Calculated properties

formula	space group	case	method	remark	result	experiment
Y2GeSiO7	Cm	-	GGA-PBEsol	-	directionally averaged hole effective mass (harmonic mean) 2.866 m0	-
chalcopyrite cadmium silicon arsenide	I-42d	-	PET-OMat-S (machine-learned potential)	-	softest optical mode frequency at q = 0 (negative if unstable) 46.76 cm⁻¹	-
TiW2ZrSi4	Pmm2	at 4 GPa	LAK	-	DOS within ~0.2 eV of EF 0.365 states/eV per atom	-
NbVO5	Cc	+4.5% uniaxial strain along [001]	GGA-PBE	-	calculated Eg (direct) 2.138 eV	-
vacancy-ordered double perovskite Rb2SnBr6	Fm-3m	-	r²SCAN	-	volume per atom 35 Å³/atom	-
Fe5Mn2Li5O12	C2	-	r²SCAN	-	maximum local spin moment 4.050 μ_B	-
Ti3Nb2N5	R-3m	-3.6% biaxial strain in the (10-10) plane	GGA-PBE	-	cell length a 3.085 angstrom; cell parameter along the c axis 36.40 angstrom; theoretical density 6.873 g/cm^3; mean NN distance 2.105 angstrom; min. Nb–1NN distance 2.158 angstrom; largest Nb–ligand distance in the first coordination shell 2.189 angstrom	-
tantalum diselenide	-	2D sheet, +1% uniaxial strain in its plane, at right angles to a shortest lattice vector	WC	-	work function Φ 5.4 eV	-
ordered MnP0.5As0.5	P-6m2	-	GGA-PBE	-	theoretical density 6.221 g/cm^3; mean NN distance 2.409 angstrom; cell length a 3.461 angstrom; cell parameter along the c axis 5.554 angstrom; average distance from the Mn site to its 8 nearest neighbors 2.520 angstrom	-
indium monoselenide	-	2D sheet	DFT-LDA	-	EA 4.9 eV	-
Co3Ca2Si4	Ibam	-	GGA-PBE	-	ΔHf -0.5 eV per atom	-
B2 ruthenium aluminide	-	at 2.5 GPa	GGA-PBE	-	volume per atom 13 Å³/atom	RuAl (Pm-3m) at ambient pressure: volume = 13.39 Å³/atom (diffraction)
barium stannate	P6_3/mmc	-	GGA-PBE	-	volume per atom 17 Å³/atom	BaSnO3 (Pm-3m): volume = 13.87 Å³/atom (diffraction)
Ni3Co2Si10	I4/mmm	-	LAK	-	volume per atom 13 Å³/atom	-
ZnHgSTe	R3m	-	GGA-PBE	-	K0 46 GPa	-
Ag2CeAs2	P-3m1	-0.5% biaxial strain in the (10-10) plane	GGA-PBE	-	cell parameter along the c axis 6.796 angstrom; theoretical density 7.547 g/cm^3; mean NN distance 2.739 angstrom; min. As–1NN distance 2.688 angstrom; largest As–ligand distance in the first coordination shell 2.952 angstrom; out-of-plane strain ε⊥ for the (10-10) orientation 0.404 %	-
bismuth sulfide	R-3m	-	PBE+D3(BJ)	-	single-crystal elastic constant C33 41.25 GPa; single-crystal elastic constant C44 24.00 GPa; ν (Hill average) 0.238	-
Mg2CdHgTe4	Cm	+1.5% biaxial strain in the (001) plane	mBJ	-	electron effective mass 0.19 m0	-
PdCdSi	Fmmm	-	PET-MAD-S 1.6 (machine-learned potential)	-	volume per atom 17 Å³/atom	-
In4PAsSb2	R3m	+4.5% shear strain between [1-100] and [0001]	PET-OMat-S (machine-learned potential)	-	strain energy 3.908 meV atom⁻¹; shearing stress 0.873 GPa	-
scandium niobate	Cmmm	-0.75% uniaxial strain along [100]	PBE+rVV10L	-	calculated Eg (direct) 2.162 eV	unstrained ScNbO4 (monoclinic wolframite-type, P2/c): band gap = 4.8 eV (powder, UV-vis diffuse reflectance)
NiCu2Zn	P4/mmm	-0.8% biaxial strain in the (001) plane	GGA-PBEsol	-	DOS within ~0.2 eV of EF 0.278 states/eV per atom; average band velocity magnitude at EF 6.515 10⁵ m/s; strain energy 0.956 meV atom⁻¹; half-trace of the in-plane stress tensor (compression negative) -1.748 GPa	-
MgZnO2	Cm	+4.5% uniaxial strain along [010], other dimensions held	r2SCAN+rVV10	-	electron effective mass 0.28 m0	-
Ti2CaBaO6	Pm	-	GGA-PBEsol	-	volume per atom 12 Å³/atom	-
β-lithium phosphate	-	-	HSE06@PBE	-	calculated Eg (direct) 7.800 eV	Li3PO4 (Pnma): optical gap = 8.37 eV (single crystal, 78 K, optical absorption edge at K = 100 cm-1)
VWN2	R-3m	at 10 GPa	GGA-PBEsol	doubtful	DOS within ~0.2 eV of EF 0.718 states/eV per atom; average band velocity magnitude at EF 3.899 10⁵ m/s	-
SnCu2O4	I-42m	-	SevenNet-l3i5 (machine-learned potential)	doubtful: it relaxed to a cell whose proportions differ from the given one's by over 8%	ΔHf -0.8 eV per atom	-
Zn5MgO6	Cm	-	GGA-PBE	-	calculated Eg (direct) 1.153 eV	-
Be3Cd2Zn2Te7	R3m	-	MACE-MPA-0+D3(BJ) (machine-learned potential)	-	polycrystalline shear modulus in the Voigt-Reuss-Hill approximation 19.60 GPa; VRH Young's modulus 52.50 GPa; single-crystal elastic constant C11 84.18 GPa; single-crystal elastic constant C12 38.21 GPa; single-crystal elastic constant C13 34.42 GPa; single-crystal elastic constant C33 110.4 GPa	-
Ba2SbI	P4/mmm	+2.4% biaxial strain in the (001) plane	GGA-PBE	-	cell length a 5.195 angstrom; cell parameter along the c axis 6.990 angstrom; theoretical density 4.606 g/cm^3; mean NN distance 3.495 angstrom; min. Ba–1NN distance 3.495 angstrom; largest Ba–ligand distance in the first coordination shell 3.674 angstrom	-
51R-silicon carbide	R3m	+1.5% uniaxial strain along [0001]	r²SCAN	-	volume per atom 10 Å³/atom	unstrained SiC (51-layer polytype, R3m): volume = 10.34 Å³/atom (diffraction)
elpasolite CLYC	-	at 6 GPa	HSE06+D3(BJ)	-	calculated Eg (direct) 6.222 eV	Cs2LiYCl6 (Fm-3m) at ambient pressure: band gap = 7.5 eV (estimate from optical spectroscopy)